formula & symmetry & system & functional & result & experiment \\
\hline
HfTa₂NbN₄ & P6̄m2 & titanium substituting for hafnium, 1 in 4 & DFT (PBE) & density of states N(E) averaged over approximately E_F ± 0.4 eV 0.256 states/eV per atom & - \\
body-centered tetragonal In & - & - & PBE+rVV10L & computed band gap E_g 0.00 eV & band gap = 0 eV (a metal, no gap) \\
ZrMoIr2Si2 & Pmc21 & - & DFT (PBEsol) & Debye temperature derived from elastic moduli 426.0 K & - \\
MoO₂ & Fd3̄m & (001) surface plane, 4.1 Å film & BLYP & work function φ 4.71 eV & MoO2 (P21/c): work function = 5.9 eV (photoemission spectroscopy) \\